formula & space group & case & theory & remark & volume [Å³/atom] & experiment \\
\hline
cubic SbK3 & - & - & SCAN & - & 37.0 & volume = 38.29 Å³/atom (diffraction) \\
InAl2AsBi2 & Cm, #8 & - & GGA-PBEsol & - & 30.3 & - \\
Hf2MoCN2 & Imm2, #44 & - & PW91 & - & 11.6 & - \\
SrLuCuS3 & Cmcm, #63 & - & AM05 & - & 20.5 & volume = 21.15 Å³/atom (298 K, diffraction) \\
In4Te2SeS & P3m1, #156 & -0.5% biaxial strain parallel to (0001) & PBE+D3(BJ) & - & 30.9 & - \\
PtPdNi2Si4 & Pm, #6 & -1.2% biaxial strain parallel to (001) & r²SCAN & - & 13.2 & - \\
MgZnO2 & Pmc2_1, #26 & +1.6% strain applied along the [100] axis & DFT-LDA & - & 11.7 & - \\
2H-SnS2 & P-3m1 & at 1.5 GPa & DFT-LDA & - & 20.9 & - \\
Ta2Nb4AsP5 & Cm, #8 & +2% strain applied along the [010] axis & GGA-PBEsol & - & 15.9 & - \\
Mo4S3Te5 & Cm & -2.4% uniaxial strain along [010] & rVV10 & - & 23.5 & - \\
TaSiC2 & P63mc & at 5 GPa & GGA-PBE & - & 12.1 & - \\
Pd4InGe & P-6m2, #187 & - & GGA-PBE & - & 16.2 & - \\
Zn4SeTe3 & P-4m2, #115 & - & r²SCAN & - & 27.0 & - \\
FePt2 & P-3m1 & - & GGA-PBE & - & 14.7 & - \\
Mg2Hg4Se3Te3 & P3m1, #156 & - & GGA-PBE & - & 32.8 & - \\
LiMg2Hg & Fm-3m, #225 & - & PET-OMAD-S (machine-learned potential) & - & 18.8 & - \\
SrBiSbO6 & P312, #149 & at 15 GPa & PBE+D3 & - & 13.8 & - \\
K5NaSe3 & P-62m, #189 & - & vdW-DF2 & - & 36.9 & - \\
GeSi7 & Cm, #8 & at 1.5 GPa & GGA-PBEsol & - & 20.0 & - \\
lead dibromide (PbBr2) & P4_2/mnm, #136 & - & r²SCAN & - & 38.6 & PbBr2 (Pnma): volume = 30.32 Å³/atom (diffraction) \\
hexagonal copper monoselenide & - & at 2.5 GPa & GGA-PBEsol & - & 18.9 & CuSe (P63/mmc) at ambient pressure: volume = 19.31 Å³/atom (diffraction) \\
ScI3 & P-31m & - & PBE+D3(BJ) & - & 37.0 & - \\
V2Al & P4_2/mnm, #136 & -1.2% biaxial strain parallel to (001) & PET-OMat-S (machine-learned potential) & - & 13.9 & - \\
Br2Cl3F3 & Cm, #8 & - & DFT-LDA & doubtful: it relaxed to a cell whose proportions differ from the given one's by over 8% & 18.8 & - \\